DFT-r2SCAN gives V_O^× (3-fold site) in orthorhombic BiSbO4 [Cmmm] (24-atom cell) a computed widest gap near the Fermi level of 1.493 eV and a computed gap between filled and empty levels of 1.493 eV.
HSE06@PBE gives Ga_In^× (site 3 of 3) in trigonal indium gallium selenide (InGaSe2) [P3m1] (36-atom cell) a computed widest gap near the Fermi level of 1.173 eV and a computed gap between filled and empty levels of 1.173 eV.
HSE06+D4 predicts that P substituting for O (4-fold site) in hexagonal La2O3 [P-3m1] (16.7% P) has a computed widest gap near the Fermi level of 1.470 eV and a computed gap between filled and empty levels of 0.000 eV. As measured, undoped La2O3 (P-3m1) has a band gap of 6.0 eV.
DFT-HSE06 predicts that monoclinic cadmium mercury sulfide (Cd5HgS6) [Cm] has a computed widest gap near the Fermi level of 1.827 eV and a computed gap between filled and empty levels of 1.827 eV.
PBEsol+D3(BJ) predicts that V_Zn^× (site 1 of 3) in trigonal magnesium zinc selenide (MgZnSe2) [P3m1] (36-atom cell) (remark: doubtful: the moment doesn't fit the electron count, so bands are partly filled on this k-mesh) has a computed widest gap near the Fermi level of 1.258 eV and a computed gap between filled and empty levels of 0.000 eV.
DFT-PBE predicts that Cu substituting for Zn in ZnIn2S4 [I41/amd] (1 in 4) has a computed widest gap near the Fermi level of 1.332 eV and a computed gap between filled and empty levels of 0.000 eV. As measured, undoped ZnIn2S4 (P63mc) has a band gap of 2.46 eV (powder, diffuse reflectance).
DFT-HSE06 gives trigonal Sn2GeSeTe2 [P3m1] a computed widest gap near the Fermi level of 0.619 eV and a computed gap between filled and empty levels of 0.619 eV.
DFT-PBEsol gives Li substituting for Na in NaBaSrO6Cl [F-43m] (1 in 4) a computed widest gap near the Fermi level of 1.495 eV and a computed gap between filled and empty levels of 0.869 eV.
PBE+D3(BJ) predicts that monoclinic SiGe5N8 [Pm] has a computed widest gap near the Fermi level of 2.538 eV and a computed gap between filled and empty levels of 2.538 eV.
HSE06@PBE gives Zr_Y in trigonal lanthanum yttrium oxide (LaYO3) [P3m1] (1 in 6) a computed widest gap near the Fermi level of 4.225 eV, a computed gap between filled and empty levels of 0.883 eV, a net spin moment of the cell of 1 μB and a largest spin moment on one atom of 0.152 μB.
DFT (LDA) predicts that monoclinic Ga2AlB2P5 [Cm] has a computed widest gap near the Fermi level of 0.635 eV and a computed gap between filled and empty levels of 0.635 eV.
HSE06@PBE gives Pb_Sr in tetragonal SrHfO3 (1 in 8) a computed widest gap near the Fermi level of 5.549 eV and a computed gap between filled and empty levels of 5.549 eV. Experimentally, undoped SrHfO3 (cubic perovskite, Pm-3m) has a band gap of 6.1 eV.